Computed values

When Cd_In (6-fold site) in Ni2In3 (P-3m1) (sublattice concentration 1/18) is calculated with PBE, the lattice parameter a is 4.444 angstrom, the c lattice constant is 5.338 angstrom, the mean distance between the dopant and its 6 nearest neighbours is 2.709 angstrom and the change in cell volume per atom is -0.050 %.
We ran LDA on Cu_Mg in MgZnO2 (P-4m2) (sublattice concentration 1/8) and found that its lattice parameter a is 3.233 angstrom, its c lattice constant is 4.364 angstrom, its mean distance between the dopant and its 4 nearest neighbours is 1.953 angstrom and its change in cell volume per atom is -0.402 %.
As measured, WP2 (Cmc21) has a = 3.165, c = 4.973 Å (beta, orthorhombic, Cmc21 setting, on the paper's own axes). We ran PBEsol on WP2 (Cmc21) and found that its lattice parameter a is 3.149 angstrom, its length of lattice vector b is 11.13 angstrom and its c lattice constant is 4.954 angstrom.
When ZrNbN2 (P-6m2) is calculated with PBEsol, the lattice parameter a is 3.044 angstrom, the c lattice constant is 5.509 angstrom, the crystallographic density Dx is 7.968 g/cc, the average nearest-neighbor distance is 2.215 angstrom and the mean Zr–neighbor distance (6 nearest neighbors) is 2.270 angstrom.
We ran PBE on Hf2GeSiO8 (I-4m2) and found that its lattice parameter a is 6.674 angstrom, its c lattice constant is 6.150 angstrom, its crystallographic density Dx is 7.100 g/cc, its average nearest-neighbor distance is 1.772 angstrom and its mean Ge–neighbor distance (4 nearest neighbors) is 1.753 angstrom.
When In_Si in willemite-II Si3N4 (sublattice concentration 1/12) is calculated with LDA, the lattice parameter a is 6.522 angstrom, the mean distance between the dopant and its 4 nearest neighbours is 2.051 angstrom and the change in cell volume per atom is 4.514 %.
We ran PBE on In_Cr in Sr3CrN3 (P63/m) (sublattice concentration 1/4) and found that its lattice parameter a is 7.881 angstrom, its c lattice constant is 5.270 angstrom, its mean distance between the dopant and its 3 nearest neighbours is 2.176 angstrom and its change in cell volume per atom is 1.741 %.
We ran PBE on Br_I (8-fold site) in Li4PbSe2I2 (P4/mmm) (sublattice concentration 1/8) and found that its lattice parameter a is 4.703 angstrom, its c lattice constant is 11.37 angstrom, its mean distance between the dopant and its 8 nearest neighbours is 2.949 angstrom and its change in cell volume per atom is -1.271 %.
We ran PBEsol on SiGe3 (P-6m2) and found that its lattice parameter a is 3.966 angstrom and its c lattice constant is 13.02 angstrom.
When Ta substituting for Nb in A15 Nb3Pt (Pm-3n) (1 in 24) is calculated with PBEsol, the lattice parameter a is 5.128 angstrom, the mean distance between the dopant and its 14 nearest neighbours is 2.978 angstrom and the change in cell volume per atom is 0.034 %.
When Nb_Mo in 2H-MoSe2 (P63/mmc) (+3.6% (0001) epitaxial strain, dopant fraction 1/8) is calculated with rev-vdW-DF2, the lattice parameter a is 3.396 angstrom, the c lattice constant is 12.76 angstrom, the mean distance between the dopant and its 6 nearest neighbours is 2.591 angstrom and the change in cell volume per atom is -0.611 %.
When YScInN3 (Imm2) is calculated with PBEsol, the lattice parameter a is 3.310 angstrom, the length of lattice vector b is 4.695 angstrom, the c lattice constant is 9.824 angstrom, the crystallographic density Dx is 6.325 g/cc, the average nearest-neighbor distance is 2.286 angstrom and the mean In–neighbor distance (6 nearest neighbors) is 2.361 angstrom.